PBE predicts that a (001) surface slab of chromium metal (about 10 Å thick, with Co for the outermost Cr) has a nearest-neighbor distance averaged over all atoms of 2.419 angstrom, a thickness excluding van der Waals radii of 8.257 angstrom and a substituent–host nearest-neighbor distance in the film of 2.385 angstrom. MACE-MPA-0 (machine-learned potential) gives Bi substituting for Te in PtTe [R-3m] (1 in 14) (remark: doubtful: it includes the strain energy of another functional's geometry) a substitution energy E_sub of 0.36 eV. SevenNet-0 (machine-learned potential) predicts that the Fe(Re) defect in ThReB4 [Cmmm] (1 in 4) has a substitution energy E_sub of 0.19 eV. PBEsol gives NaH3SeO5 [Cc] a low-frequency dielectric constant of 5.7. PET-OMat-S (machine-learned potential) predicts that TiReFeCo [P4mm] has a lowest zone-centre optic mode frequency (negative when imaginary) of 144.3 1/cm. PBEsol predicts that PtCuAl4 [I422] has an a-axis lattice constant of 6.086 angstrom and a length of lattice vector c of 4.967 angstrom. SevenNet-l3i5 (machine-learned potential) predicts that SrMgScCd [P4mm] has a bulk modulus B of 35 GPa. PBE+D3(BJ) gives WSSe [P3m1] an E_f of -0.74 eV/atom. LDA predicts that Cu4TiP2As2 [P4/mmm] has a mean density of states in a window of roughly ±0.4 eV centred on EF of 0.554 states/eV per atom. PW91 gives β-magnesium dichloride a theoretical direct band gap of 5.577 eV. In the lab, MgCl2 (R-3m) shows a band gap of 7.5 eV (estimated from Cl K X-ray emission and absorption spectra). PBEsol gives Pt3PdSi4 [P2_1/m] a volume per atom of 14.8 Å3/atom. PBE+D3(BJ) gives SnSSe [P6_3mc] (under +1.6% of biaxial strain in the (0001) plane (on the ordered crystal's own axes)) a theoretical largest eigenvalue gap in the neighborhood of the Fermi level of 0.439 eV and a theoretical E_LUMO − E_HOMO of 0.439 eV. In experiments on SnSSe (alloy, P-3m1), the band gap is 1.59 eV (nanostructure, diffuse reflectance). PBEsol gives chalcopyrite silver thiogallate (remark: doubtful) an average electronic part of the relative permittivity of 7.545 and a long-wavelength index of refraction (isotropic average) of 2.747. As measured, it has an electronic permittivity of 5.7 (chalcopyrite) and a refractive index of 2.32 (chalcopyrite). r²SCAN+rVV10 predicts that a (001) film of MnP (about 9 Å thick, with As for the outermost P) has a theoretical band gap of 0.00 eV. PBEsol gives ordered Ta0.5Nb0.5N [P-3m1] a volume per atom of 10.6 Å3/atom. PBEsol predicts that CrZrN2 [P4/mmm] (remark: without LO-TO splitting) has a top zone-centre optical mode of 568 1/cm. PBEsol gives the (100) ordered InP0.8Sb0.2 surface [I-4m2] (8.5 Å film) an E_surf of 0.59 J m⁻². PBE gives the (11-20) KNaGe7 surface [P3m1] (6.3 Å film) a nearest-neighbor distance averaged over all atoms of 2.676 angstrom, a z_max − z_min of the slab's atomic positions of 6.634 angstrom and a smallest interatomic separation of 2.528 angstrom. PBE+D4 gives the Bi(Te) defect (3-fold site) in a sheet of antimony(III) telluride (1 in 21) a theoretical largest eigenvalue gap in the neighborhood of the Fermi level of 0.609 eV and a theoretical E_LUMO − E_HOMO of 0.000 eV. PBE+D3(BJ) gives the (100) ordered Al0.5Ga0.5N surface [P-4m2] (14.1 Å film) an electron affinity of 3.50 eV. PBE gives Ta2W2GeSi7 [Imm2] an a-axis lattice constant of 4.632 angstrom, a lattice constant b of 4.633 angstrom and a length of lattice vector c of 16.15 angstrom. PBEsol gives the In(Al)⁰ defect in InAlO3 [P6_3/mmc] (30-atom cell) a theoretical largest eigenvalue gap in the neighborhood of the Fermi level of 2.119 eV and a theoretical E_LUMO − E_HOMO of 2.119 eV. PBE predicts that the (010) Pd2Al surface [Pnma] (8.2 Å film) has a nearest-neighbor distance averaged over all atoms of 2.521 angstrom, a z_max − z_min of the slab's atomic positions of 6.132 angstrom and a smallest interatomic separation of 2.485 angstrom. LDA predicts that the (100) Ti4CN surface [I-4m2] (4.2 Å film) has a mean density of states in a window of roughly ±0.2 eV centred on EF of 0.806 states/eV per atom.